First-principles data

With PBEsol+SOC, we obtain for Ta3Cu4 (I4/mmm) a DOS within ~0.2 eV of E$_F$ of 0.737 states/eV per atom.
With LDA, we obtain for Co (Fm-3m) (-3% uniaxial strain along [001], other dimensions held) a DOS within ~0.2 eV of E$_F$ of 1.423 states/eV per atom, an average v$_F$ of 3.201 10⁵ m/s, a spin polarisation of the electronic states near the Fermi level of -32.22 %, a largest atomic spin magnetic moment of 1.451 Bohr magnetons and a tension-positive uniaxial stress of -11.93 GPa. Experiment gives Co (cubic close-packed (fcc), nanocrystalline, Fm-3m) an ordered moment of 1.8 μB (film, 21.6 nm, for Co, 300 K, SQUID magnetometry).
With WC, we obtain for Ta$_5$Cr$_4$ (I4/mmm, tetragonal) a DOS within ~0.2 eV of E$_F$ of 0.870 states/eV per atom.
Calculations on HfPd$_5$Al$_4$ (P4/mmm, tetragonal) with r²SCAN yield a DOS within ~0.2 eV of E$_F$ of 0.481 states/eV per atom, an elastic constant C$_{11}$ of 165.7 GPa, an elastic constant C$_{12}$ of 173.1 GPa, an elastic constant C$_{13}$ of 151.9 GPa, an elastic constant C$_{33}$ of 227.1 GPa and an elastic constant C$_{44}$ of 86.61 GPa.
Calculations on W$_2$TiTe$_6$ (P$\bar{6}$m2, hexagonal) with r²SCAN+rVV10 yield a DOS within ~0.2 eV of E$_F$ of 0.171 states/eV per atom.
With GGA-PBEsol, we obtain for CoNiSi (P6$_3$/mmc, hexagonal) a DOS within ~0.2 eV of E$_F$ of 0.730 states/eV per atom.
Calculations on AgZn4As3 (R-3m) with vdW-DF-C09 yield a DOS within ~0.2 eV of E$_F$ of 0.097 states/eV per atom.
With HSE, we obtain for B1 CdTe (+0.75% biaxial strain in the (110) plane) a DOS within ~0.2 eV of E$_F$ of 0.324 states/eV per atom, an average v$_F$ of 5.156 10⁵ m/s, a strain energy per atom of 0.440 meV atom⁻¹ and a mean in-plane normal stress in the tension-positive convention of 0.607 GPa.
Calculations on LaIrAl$_6$ (P4/mmm, tetragonal) with WC yield a DOS within ~0.2 eV of E$_F$ of 0.355 states/eV per atom.
With PBEsol+SOC, we obtain for Pu (Fm-3m) (remark: not the ground state) a DOS within ~0.2 eV of E$_F$ of 4.255 states/eV per atom, a largest atomic spin magnetic moment of 3.671 Bohr magnetons, a magnitude of the largest atomic orbital magnetic moment of 1.751 Bohr magnetons and an energy difference ΔE with respect to the P21/m phase of 814.5 meV atom⁻¹.
With HSE, we obtain for α′-Ag$_3$In (Pm$\bar{3}$m, cubic) a DOS within ~0.2 eV of E$_F$ of 0.249 states/eV per atom and an average v$_F$ of 14.62 10⁵ m/s.
With r²SCAN, we obtain for NiAg$_2$CuO$_4$ (P2/m, monoclinic) a DOS within ~0.2 eV of E$_F$ of 0.283 states/eV per atom, a spin polarisation of the electronic states near the Fermi level of 6.82 % and a largest atomic spin magnetic moment of 0.864 Bohr magnetons.
With HSE, we obtain for V$_4$N (Pm$\bar{3}$m, cubic) (+0.5% biaxial strain in the (110) plane) a DOS within ~0.2 eV of E$_F$ of 0.586 states/eV per atom, a strain energy per atom of -5.751 meV atom⁻¹ and a mean in-plane normal stress in the tension-positive convention of -9.081 GPa.
With PBEsol+SOC, we obtain for B2 ZnO a DOS within ~0.2 eV of E$_F$ of 0.262 states/eV per atom and an average v$_F$ of 1.486 10⁵ m/s.
With HSE12s, we obtain for ZrV2 (P6/mmm) a DOS within ~0.2 eV of E$_F$ of 1.039 states/eV per atom.
Calculations on Ti4CrFe3 (P4/mmm) with LDA yield a DOS within ~0.2 eV of E$_F$ of 0.676 states/eV per atom.